First-principles data

formula & space group & system & functional & remark & computed band gap [eV] & measured \\
\hline
P$_{2}$Te$_{5}$ & Fdd2 & - & r2SCAN & doubtful: it relaxed to a cell whose proportions differ from the given one's by over 8% & 1.19 & - \\
magnesium palladium antimonide (Mg$_{2}$Pd$_{3}$Sb) & P$\bar{3}$m1 & (0001) plane strained biaxially by -1.2% & HSEsol & - & 0.00 & - \\
gallium lead oxide (GaPbO$_{3}$) & P$\bar{3}$1m & same cell size and shape as AlPbO$_{3}$ & HSE06 & - & 1.32 & - \\
intermetallic Y$_{2}$ZnGa & P4/mmm & - & HISS & - & 0.00 & - \\
indium gallium aluminum arsenide (In$_{2}$Ga$_{2}$AlAs$_{5}$) & I$\bar{4}$m2 & (001) plane strained biaxially by +1.6% & optB88-vdW & doubtful: the gap is so narrow that the bands may be crossed or inverted & 0.04 & - \\
TlIn4Br5 & Immm & - & DD-r2SCANH & - & 1.89 & - \\
Ruddlesden-Popper Ba$_{2}$SnO$_{4}$ & I4/mmm & uniaxial strain ∥ [001]: -0.5% & DD-RSH-CAM & - & 5.62 & - \\
Mg$_{4}$HgSe$_{2}$Te$_{3}$ & Imm2 & same cell size and shape as Mg$_{4}$MnSe$_{2}$Te$_{3}$ & HSE06 & - & 1.99 & - \\
magnesium cadmium mercury selenide (MgCd$_{2}$HgSe$_{4}$) & I$\bar{4}$2m & (001) plane strained biaxially by -1.2% & LDA & - & 0.47 & - \\
intermetallic Nb$_{3}$Mo$_{3}$Al$_{2}$ & R32 & same cell size and shape as W$_{3}$Mo$_{3}$Al$_{2}$ & HSE06 & - & 0.00 & - \\
TaCr2Mn & F-43m & -1.2% biaxial strain in the (111) plane & HSE06 & - & 0.00 & - \\
Mg$_{2}$Cd$_{2}$Se$_{2}$TeS & P1 & - & LC-ωPBE & - & 7.02 & - \\
CdMgS2 & Pmn21 & -1.2% uniaxial strain along [001] & HSE06 & - & 3.05 & - \\
NaLi$_{3}$B$_{2}$F$_{10}$ & C2/m & - & evGW0@r2SCAN & - & 12.64 & - \\
Ca2Au & I4/mmm & on the lattice of Ca2Rh & HISS & - & 0.00 & - \\
AlTiSiN & P63mc & - & HISS & - & 0.00 & - \\
Sc2InYN4 & C2/m & - & HSE06 & - & 1.98 & - \\
lanthanum scandium oxide (LaScO$_{3}$) & R$\bar{3}$ & - & GAM & - & 3.26 & LaScO3 (Pnma): band gap 6.0 eV (onset of optical conductivity) \\
WMo3C4 & P-6m2 & - & HSE12 & - & 0.00 & - \\
intermetallic ZrAuCu$_{4}$ & F$\bar{4}$3m & (111) plane strained biaxially by -0.8% & HSE06 & - & 0.00 & - \\
Sc2Ru3Ir & R-3m & - & optB86b-vdW & - & 0.00 & - \\
beryllium cadmium oxide (BeCdO$_{2}$) & I$\bar{4}$2d & pressurized to 12 GPa & GW (G0W0 from r2SCAN) & - & 3.34 & - \\
Ba2Sr4Se3Te3 & C2/m & - & r2SCAN+rVV10 & - & 2.05 & - \\
intermetallic AgMgSn & I4mm & - & BEEF-vdW & - & 0.00 & - \\
Cd$_{5}$ZnSe$_{2}$Te$_{4}$ & P3m1 & - & HSE06 & - & 1.15 & - \\
alpha-ZnP$_{2}$ & P4$_{3}$2$_{1}$2 & - & HSE06 & - & 2.20 & band gap 2.1 eV (single crystal, indirect gap) \\
barium strontium gallium silicide (Ba$_{3}$SrGa$_{4}$Si$_{4}$) & P$\bar{6}$m2 & under uniaxial strain of -2.25% in the [0001] direction, other dimensions fixed & MS-PBEl & - & 0.00 & - \\
barium oxide (BaO$_{2}$) & C2/m & - & AM05 & - & 2.20 & - \\
wurtzite BAs & P63mc & -4.5% uniaxial strain along [0001], other dimensions held & WC & - & 0.70 & unstrained BAs (cubic, F-43m): band gap 1.81 eV \\
ZrMo2S8 & P-3m1 & - & HSE06+D3(BJ) & - & 1.04 & - \\
intermetallic Sc$_{4}$MoAl$_{3}$ & I4/mmm & - & LDA & - & 0.00 & - \\
intermetallic RhPd & P$\bar{6}$m2 & - & HSE06 & - & 0.00 & - \\